Calculated properties

PET-OMat-S+D3(BJ) (machine-learned potential) predicts that rhombohedral C4SSeTe2Tl8 (space group R3m) ((11-20) plane strained biaxially by -1%) has a volume per atom of 24.8 Å3/atom.
DFT (PBE) predicts that hexagonal germanium oxide (remark: without LO-TO splitting) has a top zone-centre optical mode of 882 cm-1. As measured, GeO2 (P3221) has a highest zone-centre phonon of 960 cm⁻¹ (Raman).
DFT (PBE) predicts that orthorhombic Al2GaP3 (space group Cmc2_1) (Cmc21 configuration, 44% heteroatomic pairs) has a calculated energy band gap of 1.76 eV.
DFT (PBEsol) gives AgCuAl2 (space group Pmmm) a density ρ of 6.391 g/cc, a mean nearest-neighbour distance of 2.631 Å, a unit cell dimension a of 2.771 Å, a lattice parameter b of 3.168 Å, a lattice constant c of 6.671 Å and an average distance from the Al site to its 11 nearest neighbors of 2.732 Å.
DFT (PBEsol) gives tetragonal MoO9Te2 (space group P4/mmm) an electronic density of states near the Fermi level (within about 0.4 eV) of 0.201 states/eV per atom.
DFT (PBEsol) gives Mn2Pt3Ni3 (space group Pmmm) an E_form of -0.24 eV atom⁻¹.
rigid-ion Morse (force field) gives orthorhombic ordered Zr0.5Ti0.5O2 (space group Pmn2_1) ((001) in-plane biaxial strain of +2%, no out-of-plane cell relaxation) an E(ε) − E(0) of 13.69 meV per atom and an avg. in-plane stress (+ = tension) of 5.420 GPa.
DFT (PBE) predicts that rock-salt niobium(IV) carbide (remark: without LO-TO splitting) has a top zone-centre optical mode of 517 cm-1. In experiments on NbC (Fm-3m), the zone-centre TO phonon is 17 THz (zone-centre optical mode, TO and LO not distinguished).